As measured, Cu0.8Au0.2 (alloy) has a mean surface energy of 1.16 J/m² (1123 K). Within DFT-HSE06, the (110) surface of AuCu4 [I4/m] (12.4 Å film) (remark: doubtful: it includes the strain energy of another functional's geometry) is found to have a surface energy γ of 1.44 J m-2.
Within DFT-r2SCAN, a (010)-oriented surface of Al$_{2}$Ga$_{3}$P$_{4}$Sb [Imm2] (4.0 Å film) is found to have a VBM depth below vacuum of 4.87 eV.
Pt substituting for Ag in phi-AgIn2 [I4/mcm] (1 in 8) was studied in DFT-r2SCAN, where its lattice constant a equals 6.872 Å, its unit-cell edge length c equals 5.628 Å, its mean dopant–neighbour distance over the 10 closest atoms equals 2.870 Å and its per-atom volume change ΔV/V$_{0}$ equals -1.316 %.
A (010)-oriented surface of Bi$_{2}$RbBr$_{7}$ [P$\bar{1}$] (9.1 Å film) was studied in DFT (LDA), where its calculated band gap equals 2.75 eV.
A (100)-oriented surface of Ru$_{2}$CaC$_{2}$ [I4/mmm] (3.8 Å film) was studied in HISS+SOC, where its mean density of states in a window of roughly ±0.2 eV centred on E$_{F}$ equals 0.389 states/eV per atom.
Within r2SCAN+rVV10, CuHgInTe3 [Cm] is found to have a calculated E$_{gap}$ (HOMO-LUMO) of 0.036 eV.
Within DFT-HSE06, Co substituting for Pd in ErPdSb [F-43m] (1 in 8) is found to have a mean density of states in a window of roughly ±0.4 eV centred on E$_{F}$ of 0.129 states/eV per atom, a spin polarisation in the vicinity of the Fermi level of -75.86 %, a net μ$_{spin}$ per cell of 24.95 μB and a max. atomic spin moment m$_{s}$ of 3.009 μB.
A neutral Pt-on-Ni antisite (next to 4 Fe, 2 Ni, 2 Pd and 4 Pt) in Fe3Pt4PdNi4 [Pm] (24-atom cell) was studied in DFT-PBEsol, where its mean density of states in a window of roughly ±0.4 eV centred on E$_{F}$ equals 0.986 states/eV per atom, its spin polarisation in the vicinity of the Fermi level equals -51.17 %, its net μ$_{spin}$ per cell equals 27.39 μB and its max. atomic spin moment m$_{s}$ equals 3.106 μB.
C replacing P (site 1 of 3) in NbTa$_{5}$As$_{3}$P$_{3}$ [P3m1] (1 in 9) was studied in PET-MAD-S 1.6 (machine-learned potential), where its substitution energy equals 1.94 eV.
F replacing N in anti-NiAs-type niobium(III) nitride (25% F) was studied in PBEsol+DMFT, where its largest lasting magnetic moment of any d shell in the paramagnetic regime equals 0.185 μB and its maximum instantaneous local moment of a d shell equals 1.662 μB.
NiPd$_{2}$Pt$_{2}$Fe$_{5}$ [P4mm] was studied in DFT-PBEsol, where its cell volume per atom equals 12.8 Å3/atom.
Zn replacing Al in Al$_{2}$Ga$_{3}$In$_{3}$P$_{8}$ [P222] (1 in 4) was studied in DFT-r2SCAN, where its substitution energy equals 1.49 eV.
A (010)-oriented surface of NbTi$_{3}$ [Amm2] (6.3 Å film) was studied in DFT-PBEsol, where its surface energy γ equals 2.07 J m-2.
The (100) surface of Cs2PbF2Cl2 [I4/mmm] (9.7 Å film) was studied in r2SCAN+SOC, where its VBM depth below vacuum equals 5.59 eV.
Within DFT-r2SCAN, the (100) surface of MoB [I41/amd] (4.7 Å film) is found to have an average nearest-neighbor distance of 2.021 Å, a film thickness t from the outermost nuclear positions of 3.044 Å and a shortest interatomic distance d$_{min}$ of 1.781 Å.
Within DFT-r2SCAN, SnCuBa [P$\bar{6}$m2] is found to have a mean density of states in a window of roughly ±0.4 eV centred on E$_{F}$ of 0.672 states/eV per atom.
Neutral H in an interstitial position in HgCd$_{5}$SSe$_{5}$ [R3] (24-atom cell) was studied in DFT-PBEsol (remark: doubtful: the moment doesn't fit the electron count, so bands are partly filled on this k-mesh), where its net μ$_{spin}$ per cell equals 0.555 μB and its max. atomic spin moment m$_{s}$ equals 0.104 μB.
Within DFT-HSE06, Hf replacing Pd in orthorhombic palladium diselenide (1 in 8) is found to have a calculated E$_{gap}$ (HOMO-LUMO) of 0.000 eV.
the Al3MnY3Ge2(10-10) surface [P-62m, no. 189] (6.0 Å thick film) was studied in DFT-r2SCAN (remark: not the ground state), where its average nearest-neighbor distance equals 2.742 Å, its film thickness t from the outermost nuclear positions equals 4.874 Å and its shortest interatomic distance d$_{min}$ equals 2.674 Å.
Within DFT-HSE06, a neutral Mg vacancy (site 2 of 2) in Mg2Cd3ZnTe6 [Cm] (36-atom cell) is found to have a calculated largest energy gap near the Fermi level of 1.986 eV and a calculated E$_{gap}$ (HOMO-LUMO) of 0.000 eV.
NiCoFeMn [P3m1] was studied in DFT-r2SCAN (remark: doubtful; without LO-TO splitting), where its highest-frequency Γ mode without LO–TO splitting equals 292 1/cm.
Within DFT (LDA), Ti$_{3}$MgC [Pm$\bar{3}$m] is found to have a mean density of states in a window of roughly ±0.4 eV centred on E$_{F}$ of 0.677 states/eV per atom.
Within PET-MAD-S 1.6 (machine-learned potential), TaW2Mo4 [I4mm] is found to have a VRH shear modulus G of 97.02 GPa, a Young's modulus E in the Hill approximation of 249.4 GPa, a single-crystal elastic constant C11 of 329.7 GPa, a single-crystal elastic constant C12 of 125.1 GPa, a single-crystal elastic constant C13 of 127.2 GPa and a single-crystal elastic constant C33 of 322.2 GPa.
Within r2SCAN+D3(BJ)+SOC, a (010)-oriented surface of W$_{2}$TaZrC$_{4}$ [P2$_{1}$/m] (4.7 Å film) is found to have a WF of 4.13 eV.
A neutral Cu monovacancy (site 2 of 2) in Cu$_{2}$NiBa [R3m] (32-atom cell, from the pure elements) was studied in DFT-r2SCAN, where its defect formation energy equals 0.94 eV.
A neutral Si monovacancy (4-fold site) in GaCu$_{4}$Ca$_{2}$Si$_{3}$ [P$\bar{4}$m2] (30-atom cell) was studied in vdW-DF-cx, where its mean density of states in a window of roughly ±0.4 eV centred on E$_{F}$ equals 0.421 states/eV per atom.
Bi substituting for Pt (site 4 of 4) in a sheet of Pt4S3Se5 (12.5% Bi) was studied in DFT-r2SCAN (remark: doubtful), where its WF equals 5.02 eV.
Within DFT-HSE06, BiSn$_{2}$Ga [I$\bar{4}$2d] is found to have a formation enthalpy of 0.04 eV/atom.
Experimentally, undoped SnS0.8Se1.2 (alloy, P-3m1) has a band gap of 1.53 eV (300 K, piezoreflectance). A neutral S monovacancy (site 4 of 4) in Sn$_{5}$S$_{4}$Se$_{6}$ [P3m1] (45-atom cell) was studied in DSH, where its calculated largest energy gap near the Fermi level equals 1.774 eV and its calculated E$_{gap}$ (HOMO-LUMO) equals 1.774 eV.
Gd substituting for Nb in Mg3Nb6O11 [P-3m1] (1 in 12) was studied in DFT-r2SCAN (remark: doubtful), where its net μ$_{spin}$ per cell equals 5.15 μB and its max. atomic spin moment m$_{s}$ equals 6.671 μB.
As measured, bulk AgSbS2 (miargyrite, monoclinic, Cc) has a band gap of 1.72 eV (powder, diffuse reflectance spectroscopy). Within DFT-HSE06, a (100)-oriented surface of AgSbS$_{2}$ (silver antimony disulfide) [Pnma] (12.3 Å film) is found to have a calculated E$_{g}$ (direct) of 1.332 eV.
The (100) surface of Nb2Si [I4/mcm] (12.3 Å film) was studied in MVS, where its mean density of states in a window of roughly ±0.2 eV centred on E$_{F}$ equals 0.800 states/eV per atom.